Computed values

Task: estimate the revPBE result for AgTe [Pnma] (remark: it relaxed far from the starting structure).
Answer: energy of formation -0.06 eV per atom

Q: What does HSEsol give for Bi2ZnB2O7 [Pba2]?
A: The lattice constant a is 10.737 Å, the lattice constant b is 10.930 Å and the lattice constant c is 4.857 Å.
In experiments on it, a = 10.823, b = 11.016, c = 4.884 Å (293 K, diffraction, on the paper's own axes).

Task: estimate the GGA-PBEsol result for CuAu-I-type platinum manganese (remark: in its own antiferromagnetic order).
Answer: net moment 0.00 μB per atom

Task: estimate the rVV10 result for NaSmP$_{2}$S$_{6}$ [#14].
Answer: volume 22.2 Å³ per atom
In the lab, NaSmP2S6 (P21/c) shows a volume of 21.80 Å³/atom (diffraction).

Q: What does r2SCANh give for hexagonal lanthanum sesquioxide?
A: The calculated band gap is 5.04 eV.
Experiment gives La2O3 (P-3m1) a band gap of 5.4 eV (single crystal, optical absorption edge).

Task: estimate the r2SCAN+D3 result for the tungsten boride W$_{5}$B$_{21}$ [#176].
Answer: bulk modulus 299 GPa

Q: What does GGA-PBE give for alpha-sodium vanadium trioxide?
A: The volume is 14.9 Å³ per atom.
As measured, NaVO3 (Cc) has a volume of 13.74 Å³/atom (diffraction).

Q: What does r2SCANh give for RbTbSe2 [R-3m]?
A: The energy of formation is -2.08 eV per atom.

Q: What does optB86b-vdW give for BiCdO2Cl [P21/m]?
A: The calculated least direct gap is 3.11 eV.

Task: estimate the revPBE+D3 result for RbSb [P212121].
Answer: volume 41.6 Å³ per atom
Measurements on it find a volume of 42.17 Å³/atom (diffraction).

Task: estimate the optB86b-vdW result for the gallium tin sulfide Ga$_{4}$SnS$_{7}$ [#7].
Answer: volume 23.1 Å³ per atom
In experiments on it, the volume is 22.91 Å³/atom (293 K, diffraction).

Q: What does MS2 give for rhodochrosite (MnCO3) [R-3c]?
A: The energy of formation is -1.52 eV per atom.
Experimentally, MnCO3 (R-3c) has a formation enthalpy of -892 kJ/mol (calcite type, 298.15 K, third-law analysis of decomposition equilibria with measured entropy).

Q: What does DD-RSH-CAM with spin-orbit coupling give for KAg$_{2}$SbS$_{4}$ [#121] (structure from r2SCAN with the rVV10 vdW correction)?
A: The calculated band gap is 1.87 eV.

Task: estimate the revPBE+D3 result for Cr$_{3}$Ir intermetallic [#223].
Answer: lattice constant a 4.606 Å
Measurements on it find a = 4.685 Å (A15).

Q: What does r2SCAN meta-GGA give for gadolinium copper oxide (Gd$_{2}$CuO$_{4}$) [#139]?
A: The spin moment of Gd is 6.85 μB and the spin moment of Cu is 0.48 μB.

Task: estimate the PBEsol, Reuss's bound at 300 K, on the crystal relaxed again in that result for scheelite-type lead molybdenum oxide.
Answer: bulk modulus 69 GPa
In experiments on it, the bulk modulus is 67 GPa (scheelite, high-pressure powder x-ray diffraction).

Q: What does PET-OMat (a learned potential that was trained on PBE), at its own relaxed structure and not DFT's give for magnesium monoxide (MgO) [#225]?
A: The energy of formation is -2.70 eV per atom.
In the lab, it shows a formation enthalpy of -602 kJ/mol (298 K).

Q: What does r2SCAN+D4 give for Heusler Ni$_{2}$VSn [#225]?
A: The volume is 13.5 Å³ per atom.
As measured, Ni2VSn (Fm-3m) has a volume of 13.74 Å³/atom (diffraction).

Task: estimate the B3LYP result for LaCu$_{2}$ intermetallic [#191].
Answer: energy of formation -0.33 eV per atom

Q: What does GGA-PBE give for rock-salt CrN [Fm-3m] (remark: in its own antiferromagnetic order)?
A: The net moment is 0.00 μB per atom.

Task: estimate the HSE06 hybrid DFT result for NiSO4·H2O [C2/c].
Answer: energy of formation -1.39 eV per atom

Q: What does revTPSS give for Heusler Mn$_{2}$VGa [#225]?
A: The net moment is 0.49 μB per atom.
When it is measured, the saturation moment per atom is 0.415 μB (L2_1).

Q: What does optB86b-vdW give for LiEuPSe$_{4}$ [#40]?
A: The spin moment of Eu is 6.73 μB.

Q: What does vdW-DF-cx give for hexagonal FeGe [P6/mmm] (remark: in its own antiferromagnetic order)?
A: The net moment is 0.00 μB per atom.
In experiments on FeGe (cubic B20, P213), the saturation moment per atom is 0.5 μB.

Q: What does BLYP give for the silver gold telluride AgAuTe$_{4}$ [#13] (remark: without LO-TO splitting)?
A: The top optical phonon is 150 cm⁻¹.
In experiments on AgAuTe4 (P2/c), the highest zone-centre phonon is 158 cm⁻¹ (300 K, polarized Raman).

Task: estimate the revPBE result for α-dititanium trioxide.
Answer: isotropic shear modulus 85.0 GPa, isotropic Young's modulus 223 GPa, isotropic Poisson's ratio 0.314, elastic constant C11 315 GPa, elastic constant C12 143 GPa and elastic constant C13 148 GPa
When it is measured, the shear modulus is 94.5 GPa and the Poisson's ratio is 0.303 (α-Al2O3 type, 300 K, Hill average of single-crystal constants, ultrasonic pulse).

Q: What does rev-vdW-DF2 give for wolframite-type magnesium wolframate [#13]?
A: The calculated least direct gap is 3.39 eV.
In experiments on it, the optical gap is 4.17 eV (at an unstated temperature, by ultraviolet–visible spectroscopy, on a sample made by solid-state reaction).

Task: estimate the DFT-LDA result for dimorphite (tetraarsenic trisulfide).
Answer: elastic constant C33 22.3 GPa, elastic constant C44 10.7 GPa and elastic constant C66 9.7 GPa

Task: estimate the r2SCAN+D3 result for Ba5Nb4O15 [P-3m1].
Answer: energy of formation -3.25 eV per atom

Q: What does vdW-DF2 give for antimony sulfide bromide (SbSBr) [#62]?
A: The lattice constant a is 8.765 Å, the lattice constant b is 4.137 Å and the lattice constant c is 10.202 Å.
Measurements on it find a = 8.2, b = 3.95, c = 9.7 Å (diffraction, on the paper's own axes).

Task: estimate the PBE+D3 result for Rh2O3 [R-3c].
Answer: calculated least direct gap 0.85 eV
Experimentally, Rh2O3 (III, Pbca) has a band gap of 1.2 eV.

Q: What does vdW-DF3-opt2 give for osmium(IV) oxide (OsO$_{2}$) [#136]?
A: The lattice constant a is 4.476 Å and the lattice constant c is 3.207 Å.
Experimentally, OsO2 (P42/mnm) has a = 4.519, c = 3.196 Å (rutile type).